Simulation summary

In experiments on BaAl(BO3)F2 (P63/m), the volume is 12.12 Å³/atom (diffraction). We ran r2SCAN on BaAl(BO3)F2 [P-62c] and found that its volume is 12.1 Å3/atom.
We ran r2SCAN on TiCuGe [Pnma] and found that its volume is 14.4 Å3/atom.
We ran r2SCAN on La5Mg [C2/m] and found that its volume is 36.2 Å3/atom.
We ran r2SCAN on Hf2RhAu3 [P4mm] and found that its volume is 17.8 Å3/atom.
When Ca6Mg5Ga [Immm] is calculated with r2SCAN, the volume is 29.9 Å3/atom.
When VCoGa2 [P4/mmm] is calculated with r2SCAN, the volume is 12.8 Å3/atom.
When Sc3HfPt4 [Pmmm] is calculated with r2SCAN, the volume is 17.9 Å3/atom.
When eta-carbide-type Zr4Pt2O is calculated with r2SCAN, the volume is 17.6 Å3/atom.
Experimentally, C6H12ClNO3 (P21) has a volume of 8.79 Å³/atom (90 K, diffraction). When C6H12ClNO3 [P21] is calculated with r²SCAN+rVV10, the volume is 8.5 Å3/atom.
When NbIrCuIn [F-43m] is calculated with r2SCAN, the volume is 16.0 Å3/atom.
When Na3LiTc2O6 [C2/m] is calculated with r2SCAN, the volume is 10.7 Å3/atom.
We ran r²SCAN+rVV10 on CsRbAuBr [R3m] and found that its volume is 43.2 Å3/atom.
We ran r2SCAN on Ba2MgAu2 [Ibam] and found that its volume is 33.5 Å3/atom.
We ran r2SCAN on HfRhIn [Cmcm] and found that its volume is 18.5 Å3/atom.
When Ti3SnN2 [P63/mmc] is calculated with r2SCAN, the volume is 12.6 Å3/atom.
When K3VTe2Se2 [Fmm2] is calculated with r²SCAN+rVV10, the volume is 33.9 Å3/atom.
When ZrAgB [R3m] is calculated with r2SCAN, the volume is 15.2 Å3/atom.
We ran r2SCAN on Ag6AlSn [P4/mmm] and found that its volume is 17.7 Å3/atom.
In the lab, Cs4Co3F10 (Cmce) shows a volume of 18.42 Å³/atom (293 K, diffraction). When Cs4Co3F10 [P-1] is calculated with r²SCAN+U, the volume is 18.4 Å3/atom.
When Cs2PuCl4 [I4/mmm] is calculated with r²SCAN+rVV10, the volume is 37.4 Å3/atom.
When Rb3AmF8 [I4/mmm] is calculated with r2SCAN, the volume is 19.1 Å3/atom.
When TlCeIn2I6 [R3] is calculated with r²SCAN+U, the volume is 48.3 Å3/atom.
We ran r²SCAN+rVV10 on C26H20N6 [P-1] and found that its volume is 9.6 Å3/atom.
When CaLaNi4Sn2 [P-6m2] is calculated with r2SCAN, the volume is 19.9 Å3/atom.
In experiments on LiC5H3O2N4·2H2O (P1), the volume is 9.40 Å³/atom (293 K, diffraction). We ran r²SCAN+rVV10 on LiC5H3O2N4·2H2O [P1] and found that its volume is 8.9 Å3/atom.
We ran r²SCAN+rVV10 on C18H14F2N2Si [P-1] and found that its volume is 10.0 Å3/atom.
When Hf2Ta4C3As3 [C2/c] is calculated with r2SCAN, the volume is 14.6 Å3/atom.
We ran r2SCAN on Sr2Pd2Ga [Immm] and found that its volume is 24.3 Å3/atom.
When KTaS4 [C2/c] is calculated with r²SCAN+rVV10, the volume is 25.7 Å3/atom.
In experiments on YbAu (Pm-3m), the volume is 22.62 Å³/atom (diffraction). We ran r2SCAN on YbAu [Pnma] and found that its volume is 24.0 Å3/atom.
When ZrNiAuAl [P-6m2] is calculated with r2SCAN, the volume is 16.4 Å3/atom.
When CrPd14Al [P4/mmm] is calculated with r2SCAN, the volume is 14.8 Å3/atom.